| compound | symmetry | case | measured | method | remark | result |
|---|---|---|---|---|---|---|
| rhombohedral titanium iron oxide (TiFe3O6) | #146 | - | - | PBE+U | - | maximum local spin moment 4.119 Bohr magnetons |
| orthorhombic bismuth cobalt oxide (Bi2Co4O9) | #55 | - | - | PBE+U | - | maximum local spin moment 2.900 Bohr magnetons |
| trigonal LuTeVO6 | #163 | - | - | DFT-r2SCAN | - | maximum local spin moment 0.000 Bohr magnetons |
| TlCrVO4 | Pmmn | - | - | DFT-r2SCAN | - | maximum local spin moment 2.860 Bohr magnetons |
| SbFeSe3 | R3c | - | - | DFT-r2SCAN | - | maximum local spin moment 3.328 Bohr magnetons |
| trigonal TiReS2Se2 | #156 | - | - | DFT-PBE | - | maximum local spin moment 0.442 Bohr magnetons |
| orthorhombic SrNiBO4 | #37 | - | - | PBE+U | - | maximum local spin moment 2.060 Bohr magnetons |
| cubic lanthanum cobaltite | #221 | - | - | AM05 | doubtful | maximum local spin moment 1.292 Bohr magnetons |
| Sr2CoMnO5 | Ima2 | - | - | PBE+U | - | maximum local spin moment 3.840 Bohr magnetons |
| CoCl2 (cobalt chloride) | - | isolated sheet, uniaxial strain of -1.5% parallel to the shortest primitive vector | - | DFT-r2SCAN | - | maximum local spin moment 2.627 Bohr magnetons; strain energy per atom 1.253 meV per atom; uniaxial membrane stress (negative in compression) -0.629 N/m |
| tetragonal La2CoO4 | #139 | ferromagnetic order | La2CoO4 (phase not stated): ordered moment 2.9 μB (single crystal, for Co, same in both magnetic phases, not corrected for zero-point reduction, neutron diffraction) | DFT-PBE | - | maximum local spin moment 1.496 Bohr magnetons |
| vanadium chromium chloride (VCrCl6) | - | isolated sheet | - | DFT-HSE06 | - | maximum local spin moment 3.000 Bohr magnetons |
| spinel ZnCr2Se4 | - | -2.4% uniaxial strain parallel to [111] | unstrained ZnCr2Se4 (Fd-3m): ordered moment 3 μB (for Cr, 4.2 K) | HSEsol | - | maximum local spin moment 3.208 Bohr magnetons |
| cubic vanadium cobalt nickel carbide (V2Co9Ni12C6) | #225 | - | - | DFT-PBE | - | maximum local spin moment 1.800 Bohr magnetons |
| hexagonal barium strontium manganese fluoride (Ba2Sr2Mn3F14) | #189 | - | - | PBE+U | - | maximum local spin moment 4.670 Bohr magnetons |
| lacunar spinel Mo4AlS8 | #216 | - | - | rev-vdW-DF2 | - | maximum local spin moment 0.160 Bohr magnetons |
| hexagonal barium nickel antimonide (BaNi9Sb5) | #194 | - | - | DFT-PBE | - | maximum local spin moment 0.000 Bohr magnetons |
| monoclinic MnCr2S4 (manganese thiochromite) | #12 | +1.2% uniaxial strain parallel to [010] | unstrained MnCr2S4 (Fd-3m): ordered moment 4.7 μB (for Mn, at 4.2 K, by neutron diffraction) | PW91+U | - | maximum local spin moment 4.349 Bohr magnetons |
| rhombohedral lithium bismuth iron oxide (Li4BiFe3O8) | #166 | - | - | DFT-r2SCAN | - | maximum local spin moment 4.070 Bohr magnetons |
| monoclinic MnSbO3 | #15 | ferromagnetic order | - | PBEsol+U | - | maximum local spin moment 4.102 Bohr magnetons |
| tetragonal KNiF3 (potassium nickel trifluoride) | #140 | - | KNiF3 (cubic, Pm-3m): ordered moment 2.2 μB (for Ni, 4.2 K) | vdW-DF-C09 | not the ground state | maximum local spin moment 1.720 Bohr magnetons |
| orthorhombic magnesium manganese tin oxide (MgMnSnO4) | #74 | - | - | DFT-r2SCAN | - | maximum local spin moment 4.500 Bohr magnetons |
| tetragonal potassium manganese arsenide (KMnAs) | #129 | - | ordered moment 4.03 μB (powder, for Mn, 14 K, neutron diffraction) | DFT (LDA) | - | maximum local spin moment 3.925 Bohr magnetons |
| tetragonal Mn2SSe | #99 | under biaxial strain of +1.5% in the (001) plane, other dimensions fixed | - | rVV10 | - | maximum local spin moment 3.447 Bohr magnetons; strain energy per atom 2.414 meV per atom; average in-plane normal stress (+ tensile, − compressive) 1.193 GPa |